{"compound": "CdNiC2O6", "space_group": "R-3", "system": "Li substituting for Ni, 1 in 7", "method": "r²SCAN", "unit cell dimension a [angstrom]": 4.754, "unit-cell parameter c [angstrom]": 15.51, "mean dopant–neighbour distance over the 6 closest atoms [angstrom]": 2.129, "relative variation of the volume per atom [%]": -0.135}
{"compound": "hexagonal ZrAuIn", "space_group": "P-62m", "system": "(10-10) surface plane, 18.7-Å-thick slab", "method": "PET-OMat-S (machine-learned potential)", "E_surf [J/m2]": 1.31}
{"compound": "monoclinic strontium metatantalate (SrTa2O6)", "space_group": "C2/m", "method": "HSE", "calculated E_gap [eV]": 5.32, "expt.": "SrTa2O6 (Pnma): band gap 4.4 eV (powder, diffuse-reflection absorption spectroscopy)"}
{"compound": "monoclinic Sc3TaNb2C6", "space_group": "C2/m", "system": "(010) surface plane, 9.5-Å-thick slab", "method": "rev-vdW-DF2", "electronic DOS in a window of about ±0.2 eV centered on the Fermi energy [states/eV per atom]": 0.250}
{"compound": "monoclinic Ni6AuZn5", "space_group": "P2/m", "system": "neutral vacant Zn site (VZn) (next to 8 Ni and 4 Zn), pure-element reservoirs, 24-atom supercell", "method": "rMS-RPBEl", "remark": "doubtful: it includes the strain energy of another functional's geometry", "formation energy E_f [eV]": 2.26}
{"compound": "hexagonal W2MoCrC4", "space_group": "P-62m", "method": "GGA-PBEsol", "ρ [g/cc]": 11.94, "mean NN distance [angstrom]": 2.120, "unit cell dimension a [angstrom]": 4.941, "unit-cell parameter c [angstrom]": 11.12, "average bond length from C to its 6 closest atoms [angstrom]": 2.156}
{"compound": "trigonal NbW2MoCo8", "space_group": "P3m1", "method": "vdW-DF2", "electronic DOS in a window of about ±0.4 eV centered on the Fermi energy [states/eV per atom]": 1.512}
{"compound": "monoclinic MgCd6Te7", "space_group": "Cm", "system": "substitutional Zn impurity at the Cd site (ZnCd) (site 3 of 3), sublattice concentration 1/12", "method": "vdW-DF2", "calculated largest gap near EF [eV]": 0.639, "calculated energy separation between the highest filled and lowest empty states [eV]": 0.639}
{"compound": "tetragonal ZrTiCu", "space_group": "I4mm", "system": "(100) surface plane, 9.2-Å-thick slab", "method": "HSE", "remark": "doubtful: it includes the strain energy of another functional's geometry", "E_surf [J/m2]": 2.09}
{"compound": "CdHg5Te6", "space_group": "P31m", "method": "Stillinger-Weber (force field)", "atomic volume [A^3/atom]": 33.7}
{"compound": "12R-Ba4CeMn3O12", "method": "HSE", "remark": "not the ground state", "calculated largest gap near EF [eV]": 3.518, "calculated energy separation between the highest filled and lowest empty states [eV]": 3.518, "maximum local spin moment [μ_B]": 2.587}
{"compound": "tetragonal GeSi2", "space_group": "I41/amd", "system": "(110) surface plane, 12.4 Å layer with hydrogen surface passivation", "method": "r²SCAN", "ionization potential (IP) [eV]": 4.97}